We ran DFT (PBEsol) on barium silicide (P4132) (on the lattice of SrSi2) (remark: without LO-TO splitting) and found that its ω_max(Γ) is 424 1/cm. Measurements on BaSi2 (orthorhombic, Pnma) find a highest zone-centre phonon of 486 cm⁻¹ (film, Raman microscopy).

We ran DFT (PBEsol) on Li2HgGeO4 (C2221) (remark: without LO-TO splitting) and found that its ω_max(Γ) is 718 1/cm.

When a two-dimensional crystal of GeSSe (-1.2% uniaxial strain in its plane, at right angles to a shortest lattice vector) is calculated with DFT-LDA (remark: without LO-TO splitting), the ω_max(Γ) is 371 1/cm.

When copper aluminium ditelluride (P3m1) is calculated with DFT-LDA (remark: without LO-TO splitting), the ω_max(Γ) is 359 1/cm.

When rhombohedral dibismuth triselenide is calculated with PET-OMAD-S+D3(BJ) (machine-learned potential) (remark: without LO-TO splitting), the ω_max(Γ) is 184 1/cm. In experiments on it, the highest zone-centre phonon is 174.5 cm⁻¹ (single crystal, Raman scattering).

When In2AlAs3 (P3m1) is calculated with DFT (PBE) (remark: without LO-TO splitting), the ω_max(Γ) is 346 1/cm.

We ran PET-OMat-S (machine-learned potential) on Al2NP (P3m1) (remark: without LO-TO splitting) and found that its ω_max(Γ) is 625 1/cm.

When 1T-TaSe2 (P-3m1) (-3% biaxial strain in the (0001) plane) is calculated with DFT-LDA (remark: without LO-TO splitting), the ω_max(Γ) is 283 1/cm.